Simulation summary

KrF2 (space group Fm-3m), at 4 GPa by HSE06+D3(BJ) (remark: doubtful: a missing or small moment may come from starting with too little spin, or none) → calculated bandgap energy 0.00 eV
moissanite-6H (SiC), initially P63mc, polymorph 2 by non-SCC DFTB (tight binding) → average volume per atom 10.5 Å3/atom; vs experiment: volume = 10.36 Å³/atom (6-layer polytype, diffraction)
Al5N3PAs (space group R3m, #160) by LAK (remark: doubtful: it includes the strain energy of another functional's geometry) → formation energy per atom -0.78 eV/atom
Sc-Co-Ga compound ScCo2Ga2 (space group I4/mmm, #139) by LDA (VWN) → N(E) within ~0.2 eV of E_F 0.664 states/eV per atom
ordered Ga0.5Al0.5Bi (space group Ama2, #40) by DFT-PBEsol → optical reflectivity at a wavelength of 589 nm 40.22 %, refractive index at 589 nm 3.567, k (589 nm) 1.734, refractive index at 193 nm 0.678, k (193 nm) 1.996
Au-Al compound Au8Al (space group C2/m, #12) by WC (remark: doubtful) → N(E) within ~0.2 eV of E_F 0.333 states/eV per atom
Zn7PbSe7Te (space group P3m1) by DFT-r2SCAN → formation energy per atom -0.72 eV/atom
niobium molybdenum sulfide NbMoS4, nanosheet by MACE-MPA-0 (machine-learned potential) → formation energy per atom -0.94 eV/atom
Pd-Co-Pt-In compound PdCo2PtIn2 (space group P3m1, #156) by r2SCAN+rVV10 (remark: doubtful: the cells may differ in a second way, such as a distortion that only some of them made, so their differences needn't come from the stated change) → net spin moment 0.60 μ_B/atom
platinum nickel silicide Pt2NiSi3 (space group R3m, #160) by DFT-HSE06 → formation energy per atom -0.50 eV/atom
zinc tungsten sulfide ZnWS4 (space group P2/c, #13) by DFT-PBEsol → first-shell ⟨d⟩ at the S site 2.369 Å
calcium magnesium tungsten oxide CaMgW4O10 (space group Amm2, #38) by vdW-DF-cx (remark: doubtful: it includes the strain energy of another functional's geometry) → formation energy per atom -2.06 eV/atom
Sc2Al2GaN5 (space group R-3m) by PBEsol0 → C33 559.0 GPa, C44 139.1 GPa, Hill-averaged Poisson ratio 0.237, speed of sound (longitudinal, polycrystalline) 9.745 km/s, S-wave velocity of the polycrystalline material 5.721 km/s, θ_D^el 891.5 K
Ca3SeO6 (space group R-3, #148) by SCAN+rVV10 (remark: doubtful) → CBM effective mass 0.69 m0
Al5B2P2As5 (space group R3m, #160) by MACE-MPA-0 (machine-learned potential) → B_0 85 GPa
Ga2AlSbSe3 (space group Cm, #8) by DFT-HSE06 → calculated min. direct gap 0.867 eV
Fe-Mn-Pd-Ni compound Fe2MnPdNi4 (space group P4/mmm, #123) by DFT (LDA) → net spin moment 1.10 μ_B/atom
Cd3HgS2Se2 (space group R3m, #160), (11-20) in-plane biaxial strain of +0.8% by DFT-PBEsol → total energy per atom referenced to zero strain 0.724 meV atom⁻¹, mean biaxial stress (tension positive) 0.659 GPa
Sr2CoO3H (space group Immm, #71) by SevenNet-l3i5 (machine-learned potential) → average volume per atom 12.8 Å3/atom
Zr-Pd compound Zr3Pd (space group Pm-3n, #223) by SevenNet-0 (machine-learned potential) → speed of sound (longitudinal, polycrystalline) 4.244 km/s, S-wave velocity of the polycrystalline material 1.401 km/s, θ_D^el 173.4 K
Sc-Ag-Zn-Al compound ScAgZnAl (space group F-43m, #216) by r2SCAN+rVV10 → calculated bandgap energy 0.00 eV
SrPdAl (space group P-62m) by PET-OMat-S (machine-learned potential) → G_H 18.88 GPa, modulus of elasticity (Hill average) 51.01 GPa, C11 68.00 GPa, C12 46.19 GPa, C13 49.91 GPa, C33 95.99 GPa
Ga2Al2PSb3 (space group C2) by LAK → calculated min. direct gap 1.463 eV
titanium rhodium phosphide TiRhP (space group Pnma, #62) by HSEsol → average volume per atom 13.2 Å3/atom